Calculated properties

When In₂Ga₂AlSb₅ (No. 21) is calculated with PBEsol (remark: doubtful: it relaxed to a cell whose proportions differ from the given one's by over 8%), the formation enthalpy is -0.08 eV/atom.

We ran rev-vdW-DF2 on NbSi₃C₂Ge₂ (No. 156) (at 6 GPa) and found that its average DOS within approximately ±0.2 eV of the Fermi level is 0.454 states/eV per atom.

When Fe₇Ni (No. 229) (+1.6% biaxial strain in the (111) plane) is calculated with PBEsol, the magnetic moment is 2.38 Bohr magnetons per atom.

We ran PBEsol on Heusler MnNi₂Sn (No. 225) (+2% uniaxial strain along [110]) and found that its computed bandgap is 0.00 eV.

When PtPdNi2Ge4 (Pm) is calculated with TPSS (remark: doubtful: the average over energy may be far from the value at the Fermi level itself, and can even change the other way), the average DOS within approximately ±0.2 eV of the Fermi level is 0.300 states/eV per atom.

When Ti6NbN7 (R-3m) (at 6 GPa) is calculated with PBE, the average DOS within approximately ±0.4 eV of the Fermi level is 0.422 states/eV per atom.

We ran GW (G0W0 from PBE) on PbAs₂S₂Te₂ (No. 166) and found that its computed bandgap is 0.57 eV.

We ran PBE+U on V6Mo2FeO18 (C2) and found that its formation enthalpy is -2.24 eV/atom.

When CaFCl (P4/nmm) (-1.5% biaxial strain in the (001) plane) is calculated with PBEsol0, the computed direct band gap is 7.788 eV.

We ran PBE+U on MnSeO₅ (No. 15) and found that its unit-cell edge length a is 6.830 angstrom, its b-axis lattice constant is 8.584 angstrom, its unit cell dimension c is 6.997 angstrom and its β (conventional cell) is 114.4 deg.

When Ti₄IrAu₃ (No. 123) is calculated with PBE, the average DOS within approximately ±0.2 eV of the Fermi level is 1.407 states/eV per atom.

We ran PET-OMat-S (machine-learned potential) on aluminum selenide (No. 146) and found that its cell volume per atom is 25.7 Å^3/atom. As measured, Al2Se3 (Cc) has a volume of 24.63 Å³/atom (diffraction).

We ran LDA on NiAg (No. 194) and found that its cell volume per atom is 13.1 Å^3/atom.

When Li₂TaNbO₆ (No. 5) is calculated with PBE, the directional harmonic mean hole mass ⟨1/m_h*⟩⁻¹ is 1.493 m0.

When Pd₃AgCu₂Sn₂ (No. 6) (-0.8% biaxial strain in the (001) plane) is calculated with PBE, the unit-cell edge length a is 4.980 angstrom, the b-axis lattice constant is 4.521 angstrom, the unit cell dimension c is 5.779 angstrom, the density is 10.10 g/cc, the mean NN distance is 2.743 angstrom and the shortest Cu–X distance (X in the first shell) is 2.728 angstrom.

We ran PBEsol on Co₃Mn (No. 221) (-0.5% biaxial strain in the (001) plane) (remark: doubtful) and found that its density is 9.632 g/cc, its mean NN distance is 2.410 angstrom, its shortest Mn–X distance (X in the first shell) is 2.410 angstrom, its longest Mn–X distance (X = first-shell neighbor) is 2.421 angstrom and its relative change in the (001) interplanar spacing is 0.466 %.